First-principles data

Within r2SCAN meta-GGA, FeRb2H4 (I4/mmm) is found to have a volume of 21 Å³/atom.

Sn3HfS4Se4 (Cm) was studied in TM, where its hole mass (harmonic mean over directions) equals 0.545 m_e.

Within HSE06 hybrid DFT, the (10-10) surface of YNi2Ge (P63/mmc) (10.5 Å film) is found to have a density of states within about 0.2 eV of the Fermi level of 0.458 states/eV per atom.

Within HSE06 hybrid DFT, MgHg2Te3 (Imm2) is found to have a volume of 35 Å³/atom.

Within EAM (force field), Al5Co4Fe (P4/mmm) (remark: without LO-TO splitting) is found to have a highest zone-center phonon of 303 cm-1.

wolframite-type MgMoO4 (P2/c) was studied in r2SCAN meta-GGA, where its volume equals 11 Å³/atom. Measurements on MgMoO4 (C2/m) find a volume of 13.23 Å³/atom (293 K, diffraction).

Within r²SCAN+D3(BJ)-ATM+SOC, HfCuSn (P31m) is found to have a density of states within about 0.4 eV of the Fermi level of 0.415 states/eV per atom.

The (10-11) surface of Pt2NiIn4 (R-3m) (7.2 Å film) was studied in r2SCAN meta-GGA, where its density of states within about 0.2 eV of the Fermi level equals 0.512 states/eV per atom.

CuAg5 (Cm) was studied in MEAM (force field), where its bulk modulus equals 118 GPa.

Within DFT (PBEsol), a (001) slab of IrTiGe (Pnma) (film thickness 14.7 Å) is found to have a surface energy of 2.4 J/m2.

Within DFT (PBEsol), a Tl-for-In substitution (Tl_In) in Ga2In2Mg (P4/mbm) (1 in every 12 substituted) is found to have a density of states within about 0.4 eV of the Fermi level of 0.446 states/eV per atom.

Within mTASK, a (11-20) slab of HfBaP2 (R-3m) (film thickness 9.7 Å) is found to have an electron affinity of 2.4 eV.

A neutral Al vacancy in UAl3 (Pm-3m) (32-atom cell) was studied in r2SCAN meta-GGA, where its density of states within about 0.4 eV of the Fermi level equals 0.669 states/eV per atom, its net spin moment of the cell equals 0.000 μB and its largest spin moment on one atom equals 2.423 μB.

Within r2SCAN meta-GGA, BiSn4Au2Ni6Sb (P1) is found to have a formation energy of -0.1 eV/atom.

Within HSE06 hybrid DFT, CuPt2Hf (I4/mmm) (remark: doubtful: it includes the strain energy of another functional's geometry) is found to have a formation energy of -1.0 eV/atom.

A (11-20) slab of WTa2TiN4 (P3m1) (film thickness 7.2 Å) was studied in v2-sregTM, where its density of states within about 0.2 eV of the Fermi level equals 0.576 states/eV per atom.